Calculations on AlGaIn2O6 in R3, No. 146 with HSE06@PBE yield a calculated energy gap of 3.47 eV. With SevenNet-l3i5 (machine-learned potential), we obtain for SnNi3PtSi in P3m1, No. 156 an enthalpy of formation of -0.34 eV per atom. With PBEsol, we obtain for CaCu5-type Co5Y (ε_biax = -1% in the (0001) plane) a volume per atom of 12.9 Å3/atom. When unstrained Co5Y (P6/mmm) is measured, the volume is 14.02 Å³/atom (diffraction). Calculations on Nb3Mn3YGe6 in P6mm, No. 183 with AM05 yield a calculated energy gap of 0.00 eV. With r²SCAN, we obtain for Ca2Sr2As2O in Imm2, No. 44 a lowest zone-centre optic mode frequency (negative when imaginary) of 70.13 1/cm. Calculations on RbGeI3 in P2_1/m, No. 11 with PBEsol yield a calculated energy gap of 2.02 eV. With r²SCAN, we obtain for NiCoRuSi6 in P3m1, No. 156 (under 1.5 GPa) a DOS near E_F (about ±0.2 eV) of 0.306 states/eV per atom. With PBE+D3(BJ), we obtain for InAl3O6 in Cm (+0.5% biaxial strain in the (001) plane) a calculated smallest valence-to-conduction band gap at the same k-point of 3.123 eV. Calculations on NbAlO4 in P-4m2, No. 115 (keeping the ScNbO4 lattice) with PBE yield a calculated energy gap of 1.86 eV. With r²SCAN, we obtain for zinc-blende GaAs in F-43m, No. 216 a theoretical density of 5.272 g/cc, a mean nearest-neighbour distance of 2.455 angstrom, a length of lattice vector a of 5.669 angstrom and an average distance from the As site to its 4 nearest neighbors of 2.455 angstrom. When it is measured, the density is 5.3 g/cm³ (zincblende, 300 K) and a = 5.653 Å (300 K, bulk). With PBEsol, we obtain for AlInGa4P4As2 in Cm (+2% biaxial strain in the (100) plane, other dimensions held) a hole effective mass (harmonic mean over directions) of 0.164 m0, a strain energy per atom of 9.920 meV/atom and an avg. in-plane stress (+ = tension) of 3.485 GPa. With PET-MAD-S 1.6 (machine-learned potential), we obtain for TaSi7C4Ge4 in P3m1, No. 156 (remark: doubtful: it includes the strain energy of another functional's geometry) an enthalpy of formation of 0.23 eV per atom. With PBE, we obtain for Ta3NiGa2B in Fd-3m a length of lattice vector a of 11.72 angstrom. With PBE+D3(BJ), we obtain for Ga2TeSe in P-6m2, No. 187 a length of lattice vector a of 3.935 angstrom, a c of 16.28 angstrom, a theoretical density of 5.263 g/cc, a mean nearest-neighbour distance of 2.517 angstrom, a shortest Ga–neighbor distance in the first coordination shell of 2.439 angstrom and a maximum first-shell Ga–neighbour separation r_max of 2.641 angstrom. Calculations on NiTe in P6_3/mmc, No. 194 with PBEsol yield a volume per atom of 17.9 Å3/atom. With PBEsol, we obtain for InGaAl2O6 in Cm (+3% biaxial strain in the (010) plane) a volume per atom of 11.3 Å3/atom. Calculations on a two-dimensional crystal of MoS2 (biaxial in-plane strain ε = +4.5%) with revTPSS yield a lowest zone-centre optic mode frequency (negative when imaginary) of 267.1 1/cm. With HSE06@PBE, we obtain for rock-salt BaSe a calculated energy gap of 2.73 eV. Experimentally, it has a band gap of 3.6 eV. With HSE06, we obtain for MoHfO5 in Cm, No. 8 (ordered, space group Cm, 71% unlike pairs) a calculated energy gap of 3.01 eV. With PBE, we obtain for Al2CuRh in Fm-3m, No. 225 (shear strain of +2.25% between the [001] and [110] directions) a mean nearest-neighbour distance of 2.569 angstrom, a shortest Al–neighbor distance in the first coordination shell of 2.567 angstrom and a maximum first-shell Al–neighbour separation r_max of 2.630 angstrom. With GW (G0W0@PBE), we obtain for layered NbLiO2 (+1% (0001) biaxial strain, out-of-plane dimension fixed) a calculated energy gap of 2.31 eV. Calculations on Ge6SSe2Te3 in C2, No. 5 (ε_biax = +0.5% in the (001) plane) with PBE yield a maximum first-shell Ge–neighbour separation r_max of 3.144 angstrom and a relative change in the (001) interplanar spacing of -0.349 %. With PBE, we obtain for Ti3ScC4 in Cmmm, No. 65 (ε_biax = +1.5% in the (010) plane) a DOS near E_F (about ±0.2 eV) of 0.277 states/eV per atom, a strain energy per atom of 7.249 meV/atom and an avg. in-plane stress (+ = tension) of 6.903 GPa. With WC, we obtain for TaZrPb2O6 in P4/mmm, No. 123 (-2.25% (001) biaxial strain, out-of-plane dimension fixed) a DOS near E_F (about ±0.2 eV) of 0.408 states/eV per atom, a strain energy per atom of 21.10 meV/atom and an avg. in-plane stress (+ = tension) of -11.58 GPa. Calculations on ZnSbAsO in P4/nmm with LAK yield a calculated energy gap of 0.00 eV. With PBE+U, we obtain for Ba2MnSeO6 in R-3m an enthalpy of formation of -2.27 eV per atom. With LAK, we obtain for Al2CdSe2Te2 in C2, No. 5 (remark: doubtful) a conduction-band effective mass of 0.27 m0. With rev-vdW-DF2, we obtain for PtHfS4 in P2/m, No. 10 ([001] axis strained uniaxially by -0.8%) a conduction-band effective mass of 0.43 m0. Calculations on HfSSe in C2/m (+1.2% shear strain between [010] and [100]) with HSE06@PBE yield a calculated energy gap of 1.14 eV. Calculations on NbHfO4 in P-4m2, No. 115 (uniaxially strained by +1.5% along [100], zero transverse strain) with r²SCAN yield a DOS near E_F (about ±0.2 eV) of 0.659 states/eV per atom. Calculations on PtSnS4 in P3m1, No. 156 (+1.6% (0001) biaxial strain, out-of-plane dimension fixed) with WC yield a calculated energy gap of 0.57 eV. Calculations on ZnMg3O4 in Cmmm, No. 65 with optB88-vdW yield a G_VRH of 106.9 GPa, an E_Hill of 259.7 GPa, an energy per atom referenced to the R-3m structure of -4.47 meV/atom, a Poisson's ratio ν_H in the Hill approximation of 0.215 and a v_L (polycrystal) of 8.267 km/s.